PBE+D3(BJ) gives a LiGaO2(110) slab (P4/mmm) (6.4 Å film) a calculated electronic band gap of 0.5 eV. Measurements on bulk LiGaO2 (Pna21) find a band gap of 5.2 eV.
PBE gives AlGaN2 (P4/mmm) a calculated electronic band gap of 1.2 eV.
optB88-vdW predicts that GeSc2TiO6 (R3) has a calculated electronic band gap of 2.0 eV.
PBE predicts that a GeSi2N4(010) slab (P2_1/m) (4.5 Å film) has a calculated electronic band gap of 0.6 eV.
PBE predicts that scheelite LaNbO4 has a calculated electronic band gap of 4.2 eV. Measurements on LaNbO4 (C2/c) find an optical gap of 4.35 eV (from a fit that allows for excitons, at an unstated temperature, by diffuse reflectance, on a powder).
PBE predicts that the (100) surface of Tl2CdSnTe4 (I-42m) (8.7 Å film) has a calculated electronic band gap of 1.1 eV.
PBE0@PBE predicts that YAlO3 (Imma) has a calculated electronic band gap of 7.0 eV.
PBEsol gives Sn3GeO8 (C222) a calculated electronic band gap of 1.3 eV.
RPBE gives a hcp Pt(11-20) slab (6.9 Å film) a calculated electronic band gap of 0.0 eV. When bulk Pt (Fm-3m) is measured, the band gap is 0 eV (a metal, no gap).
PBEsol gives an Al6SbP2As3(10-10) slab (P31m) (6.0 Å film) a calculated electronic band gap of 0.8 eV.
rev-vdW-DF2 predicts that a sheet of WMoTe4 (C2/m) (2 layers) has a calculated electronic band gap of 1.0 eV.
HSE06@PBE gives a Ga3P2As(100) slab (I-4m2) (3.9 Å film) a calculated electronic band gap of 2.5 eV.
HSE03 predicts that SnSi2O6 (C2) has a calculated electronic band gap of 4.9 eV.
PBE predicts that MgZn3O4 (Pm) has a calculated electronic band gap of 1.2 eV. In experiments on MgZn3O4 (alloy, P63mc), the band gap is 3.83 eV (film, optical absorption).
r²SCAN gives Cd5S3Se2 (I-4m2) a calculated electronic band gap of 1.2 eV.
GW (G0W0@PBE) gives InGaS3 (R32) a calculated electronic band gap of 1.1 eV. In experiments on InGaS3 (P61), the band gap is 2.73 eV (imaging spectroscopic ellipsometry).